{"compound": "delta-HfN", "system": "under biaxial strain of +3% in the (001) plane", "experiment": "unstrained HfN (Fm-3m): volume = 11.53 Å³/atom (diffraction)", "method": "DFT (LDA)", "cell volume per atom [Å³ per atom]": 11.7}
{"compound": "ZrTaNb2N4", "space_group": "P3m1, no. 156", "system": "under biaxial strain of +2.4% in the (0001) plane", "method": "DFT (LDA)", "cell volume per atom [Å³ per atom]": 10.9}
{"compound": "CuSnZn2O4", "space_group": "C2/m, no. 12", "method": "PET-OMat-S (machine-learned potential)", "cell volume per atom [Å³ per atom]": 13.3}
{"compound": "Nb3WO8", "space_group": "Immm, no. 71", "method": "DFT-PBEsol", "cell volume per atom [Å³ per atom]": 11.5}